DFT results

Fe-Ni compound FeNi2 in P-62m / AM05 / density of states within about 0.4 eV of the Fermi level: 1.004 states/eV per atom / spin polarisation near the Fermi level: -42.61 % / largest spin moment on one atom: 2.635 μB
Ti-Ta-Al compound Ti3TaAl8 in Amm2, neutral titanium vacancy defect (site 1 of 3), 36-atom supercell, elemental reference states / PBEsol / defect formation energy: 1.95 eV
gold tin antimonide Au3Sn2Sb2 in C2/m / PBEsol / volume: 23.8 Å³/atom
Cd2HgSeTe2 (010) surface in Cm, 9.0 Å thin film / LDA (remark: doubtful: it includes the strain energy of another functional's geometry) / surface energy: 0.32 J/m2
iridium aluminum oxide IrAlO4 in Cmmm, (100) facet, 6.2 Å thin film / LDA / work function: 7.31 eV
potassium sodium iridium chloride K2NaIrCl6 in I4/m, iodine at the chlorine position (2-fold site), site fraction 1/18 / HSE06 (remark: doubtful: it includes the strain energy of another functional's geometry) / substitution energy: 0.92 eV
Zr3TiS8, sheet / r2SCAN / electron affinity: 5.60 eV
RuPS (100) surface in P2_1/c, 5.3 Å thin film / HSE06 / calculated band gap: 0.44 eV
YNi6Ge6 in P-31m, neutral Ge vacancy (site 1 of 3), 39-atom cell, from the pure elements / MACE-MPA-0 (machine-learned potential) / defect formation energy: 1.17 eV
cobalt nickel arsenide CoNiAs in P-62m, (10-10) facet, 20.8 Å thin film / PBEsol / surface energy: 1.66 J/m2
Ta-Ru-Rh compound Ta6Ru5Rh in C2/m / r2SCAN / energy of formation: -0.43 eV/atom
Ag4SiSe4 (010) surface in Cm, 4.4 Å thin film / r2SCAN / calculated band gap: 0.00 eV
Ti-Co-Cu compound Ti6CoCu in I4/mmm, (100) facet, 6.3 Å thin film / PBEsol / surface energy: 2.03 J/m2
tungsten aluminum oxide WAlO4 in C2/m, selenium at the oxygen position (site 3 of 3), site fraction 1/24 / rev-vdW-DF2 (remark: doubtful: it includes the strain energy of another functional's geometry) / substitution energy: 7.57 eV
Sr-Ca-Au compound SrCa2Au3 in P4/mmm, (110) facet, 7.7 Å thin film / r2SCAN / work function: 2.70 eV
Sr-In compound SrIn5 in P6/mmm / PET-OMAD-S (machine-learned potential) / energy of formation: -0.25 eV/atom
strontium zinc phosphide SrZn2P2 in I4/mmm / r2SCAN / calculated widest gap near the Fermi level: 0.522 eV / calculated gap between filled and empty levels: 0.522 eV; vs experimental value: SrZn2P2 (P-3m1): band gap = 1.7 eV (powder, diffuse reflectance)
Nb4CrN5 in I4/m, (100) surface, 6.9 Å film / r2SCAN / surface energy: 1.59 J/m2
strontium aluminum tin silicide Sr9Al8SnSi18 in C2/m, two widely spaced dopants / r2SCAN / density of states within about 0.4 eV of the Fermi level: 0.187 states/eV per atom / interaction energy of the pair (negative for attraction): 0.104 eV
Ge7SSe2Te4 in Cm, neutral antisite germanium on the selenium sublattice (3-fold site), 42-atom supercell, elemental reference states / r²SCAN+SOC (remark: doubtful: it includes the strain energy of another functional's geometry) / defect formation energy: 1.63 eV
SrSbO2Cl (100) surface in Cmcm, 8.5 Å thin film / PBEsol / ionization energy: 5.91 eV
Y-Co-In compound YCo2In in Pmma, silver at the indium position, site fraction 1/8 / r2SCAN (remark: doubtful) / net spin moment of the cell: 26.72 μB
SrTlO2Br (010) surface in P2_1/m, 8.7 Å thin film / LAK / electron affinity: 3.28 eV
Zr-In-Al compound Zr2InAl in I-4m2, cadmium at the indium position, 20% Cd doping / r2SCAN / lattice constant a: 4.168 Å / lattice constant c: 9.674 Å / mean distance from the doped site to its 12 nearest neighbours: 3.107 Å / change in volume per atom: -0.427 %
strontium magnesium germanide SrMgGe3 in Cmcm, (110) facet, 8.5 Å thin film / r2SCAN / work function: 2.92 eV
calcium hafnium nitride CaHf3N4 in P6_3/mmc, niobium at the calcium position, site fraction 1/6 / PBEsol / density of states within about 0.4 eV of the Fermi level: 0.251 states/eV per atom
FeAlF6 in P-31c, neutral Fe vacancy, 48-atom cell / r2SCAN / mean outward shift of the defect site's first shell of neighbours: -0.107 Å / largest shift of a host atom: 0.285 Å
Ti4Ru6Bi2SbAs in Cm / PBEsol (remark: doubtful: the gap is so narrow that the bands may be inverted) / mean electron mass: 0.66 m_e
CuSiO3 (copper(II) metasilicate) in Pmma / CAM-B3LYP (remark: not the ground state; doubtful) / calculated widest gap near the Fermi level: 6.973 eV; vs experimental value: CuSiO3 (dehydrated dioptase, R-3): band gap = 3.52 eV (powder, 300 K, UV-VIS reflectance)
Hf-Zr-Ag compound HfZr4Ag in P4/mmm / PET-OMat-S (machine-learned potential) (remark: without LO-TO splitting) / top optical phonon: 182 cm-1
AcAuAsH in P3m1, Mg substituting for Au, 1 in 8 / PET-OMat-S (machine-learned potential) / substitution energy: -0.06 eV
Ti-Pd-Zn compound TiPd2Zn3 in P4mm, (110) facet, 4.5 Å thin film / PBEsol / density of states within about 0.2 eV of the Fermi level: 0.678 states/eV per atom / largest spin moment on one atom: 0.000 μB